Computed values

InSb, (110) film, about 14 Å thick, with P for the outermost Sb
functional: DFT-LDA
⟨dNN⟩: 2.669 Å
height difference Δz between the highest and lowest atoms: 11.20 Å
dNN between a substituted site and the rest of the film: 2.527 Å

Ti4Pt4Si3Ge (P-43m)
functional: GGA-PBEsol
remark: doubtful
one-third of the trace of the high-frequency dielectric tensor: 18.29
isotropically averaged refractive index n(λ → ∞): 4.277

LaYO3(010) slab (P21/m), 3.8 Å thick
functional: WC
EA: 0.74 eV

ordered Zr0.5Ti0.5O2 (P2/c)
functional: HSEsol
calculated energy band gap: 4.27 eV
expt.: Zr0.5Ti0.5O2 (alloy, Pbcn): band gap = 3.65 eV (diffuse reflectance at room temperature)

ordered Ta0.75Nb0.25S2 (P-3m1), isolated sheet, 1 layer thick
functional: rVV10
energy of cleavage: 0.46 J m⁻²

GaAl3P2As2 (P1), point defect Ti_Al (next to 1 As and 3 P), 1 of 12 replaced
functional: PBEsol0
remark: doubtful
calculated largest eigenvalue gap in the neighborhood of the Fermi level: 2.362 eV

CaFCl (P3m1), isolated sheet, 1 layer thick
functional: rVV10
remark: doubtful
EA: 2.88 eV

VWN2(100) slab (Imm2), 7.0 Å thick
functional: r2SCAN meta-GGA
near-Fermi-level density of states (DOS, window half-width ≈ 0.2 eV): 0.505 states/eV per atom

Li2ClF(110) slab (P4/mmm), 16.5 Å thick
functional: r²SCAN+D3(BJ)
calculated min. direct gap: 7.268 eV

Cd2AsCl (P3m1)
functional: HSE06 hybrid DFT
calculated energy band gap: 0.00 eV

Ta(001) slab (Im-3m), 8.3 Å thick
functional: revPBE+SOC
near-Fermi-level density of states (DOS, window half-width ≈ 0.2 eV): 0.910 states/eV per atom

In2Ga5P5As2 (Cm), point defect Ge_As (site 2 of 2), 1 of 6 replaced
functional: r²SCAN+D3(BJ)-ATM
remark: doubtful: it includes the strain energy of another functional's geometry
substitutional energy: 1.48 eV

AuPb4 (Ccce)
functional: MS2
near-Fermi-level density of states (DOS, window half-width ≈ 0.4 eV): 0.466 states/eV per atom

rock-salt SnAs (Fm-3m), (001) surface, 14.3 Å film
functional: GGA-PBE
remark: doubtful: it includes the strain energy of another functional's geometry
surface formation energy: 0.35 J m⁻²

ordered In0.5Al0.5P (P-4m2), point defect Sn_In, 25% Sn substitution
functional: RPBE+D3
calculated largest eigenvalue gap in the neighborhood of the Fermi level: 0.769 eV
calculated gap between the highest occupied and lowest unoccupied levels: 0.000 eV
expt.: In0.5Al0.5P (alloy, F-43m): smallest direct gap = 2.61 eV (film, 6e+17 carriers per cm³, p-type cladding layer in laser structure, photoreflectance)

GeTe, neutral point defect Te_Ge in a sheet, 36 atoms/cell
functional: GGA-PBEsol
EA: 3.89 eV